CaTi4O8 (space group P-1) by r2SCAN+U and HSE06 -> electronic permittivity 4.10, ionic permittivity 19.6, refractive index 2.03, birefringence 0.588, reflectance below the gap 0.115, electronic polarisability 21.0 Å³ per formula unit
ScO2 (space group C2/m) by r²SCAN -> electronic permittivity 4.47, ionic permittivity 8.14, refractive index 2.12, birefringence 0.192, reflectance below the gap 0.128, electronic polarisability 4.05 Å³ per formula unit
Bi(AsF6)F2 (space group P21/m) by r2SCAN and r2SCAN+rVV10 (remark: has imaginary modes) -> electronic permittivity 2.45, refractive index 1.57, birefringence 0.072, reflectance below the gap 0.049, electronic polarisability 10.6 Å³ per formula unit, highest polar longitudinal frequency 774 cm-1
CuCoP2O7 (space group P1) by r2SCAN+U and HSE06 -> electronic permittivity 3.11, ionic permittivity 7.30, refractive index 1.76, birefringence 0.087, reflectance below the gap 0.076, electronic polarisability 11.9 Å³ per formula unit
Ge2TeSe (space group Pmc21) by r2SCAN and r2SCAN+rVV10 -> electronic permittivity 37.3, ionic permittivity 120, refractive index 6.10, birefringence 1.400, reflectance below the gap 0.516, electronic polarisability 22.4 Å³ per formula unit
BaSr2MgSi2O8 (space group P-3m1) by r²SCAN -> electronic permittivity 3.14, ionic permittivity 12.4, refractive index 1.77, birefringence 0.039, reflectance below the gap 0.078, electronic polarisability 18.3 Å³ per formula unit
Sb8Se9S3 (space group P-1) by r2SCAN and r2SCAN+rVV10 -> electronic permittivity 13.5, ionic permittivity 51.0, refractive index 3.68, birefringence 0.978, reflectance below the gap 0.328, electronic polarisability 105 Å³ per formula unit
LiErS2 (space group R-3m) by HSE -> electronic permittivity 5.18, refractive index 2.28, birefringence 0.181, reflectance below the gap 0.152, electronic polarisability 11.1 Å³ per formula unit
Cs2HAsO4·2H2O (space group P21/c) by HSE -> electronic permittivity 2.41, refractive index 1.55, birefringence 0.012, reflectance below the gap 0.047, electronic polarisability 15.4 Å³ per formula unit
Ba3As2P (space group P-62m) by r2SCAN and r2SCAN+rVV10 -> electronic permittivity 7.31, ionic permittivity 5.73, refractive index 2.70, birefringence 0.440, reflectance below the gap 0.212, electronic polarisability 33.7 Å³ per formula unit
Y11Nb3O24 (space group P1) by HSE -> electronic permittivity 4.02, refractive index 2.01, birefringence 0.055, reflectance below the gap 0.112, electronic polarisability 60.9 Å³ per formula unit
CuFeS2 (space group I-42d) by HSE -> electronic permittivity 10.2, refractive index 3.19, birefringence 0.009, reflectance below the gap 0.273, electronic polarisability 12.9 Å³ per formula unit
Ge2OF5 (space group C2/m) by HSE -> electronic permittivity 2.72, refractive index 1.65, birefringence 0.050, reflectance below the gap 0.060, electronic polarisability 7.92 Å³ per formula unit
LaNiBi (space group F-43m) by HSE -> electronic permittivity 18.1, refractive index 4.25, birefringence 0.000, reflectance below the gap 0.383, electronic polarisability 15.3 Å³ per formula unit
Cs2HgF4 (space group I4/mmm) by HSE -> electronic permittivity 2.42, refractive index 1.56, birefringence 0.006, reflectance below the gap 0.047, electronic polarisability 12.0 Å³ per formula unit
alpha-BiB3O6 (space group C2) by HSE -> electronic permittivity 3.20, refractive index 1.79, birefringence 0.161, reflectance below the gap 0.080, electronic polarisability 11.5 Å³ per formula unit; vs measured: electronic permittivity = 2.9 (monoclinic, single crystal, along b, 300 K, polarized IR reflectivity), refractive index = 1.7585 (single crystal, least principal value)
SrYCuS3 (space group Cmcm) by r²SCAN -> electronic permittivity 5.98, ionic permittivity 8.35, refractive index 2.44, birefringence 0.179, reflectance below the gap 0.176, electronic polarisability 19.5 Å³ per formula unit
C6H8BKN4 (space group Cmc21) by HSE -> electronic permittivity 2.53, refractive index 1.59, birefringence 0.059, reflectance below the gap 0.052, electronic polarisability 16.8 Å³ per formula unit
K2MnSe2 (space group Ibam) by HSE -> electronic permittivity 3.81, refractive index 1.95, birefringence 0.158, reflectance below the gap 0.104, electronic polarisability 17.0 Å³ per formula unit
AgGaGeSe4 (space group I-4) by HSE -> electronic permittivity 7.11, refractive index 2.67, birefringence 0.017, reflectance below the gap 0.207, electronic polarisability 27.8 Å³ per formula unit
MnN2F4 (space group C2/m) by r2SCAN+U+rVV10 and HSE06 -> electronic permittivity 2.30, ionic permittivity 1.93, refractive index 1.52, birefringence 0.236, reflectance below the gap 0.042, electronic polarisability 7.09 Å³ per formula unit
CuC6N2H4SCl (space group Ima2) by HSE -> electronic permittivity 3.85, refractive index 1.96, birefringence 0.478, reflectance below the gap 0.106, electronic polarisability 20.3 Å³ per formula unit
Zn4SiS6 (space group Cc) by HSE -> electronic permittivity 5.36, refractive index 2.32, birefringence 0.023, reflectance below the gap 0.157, electronic polarisability 30.7 Å³ per formula unit
CaHPO4·2H2O (space group Cc) by r2SCAN and r2SCAN+rVV10 -> electronic permittivity 2.47, ionic permittivity 3.59, refractive index 1.57, birefringence 0.011, reflectance below the gap 0.050, electronic polarisability 9.35 Å³ per formula unit; vs measured: refractive index = 1.546 (brushite, at 589 nm, single listed index), size of the birefringence = 0.012 (brushite)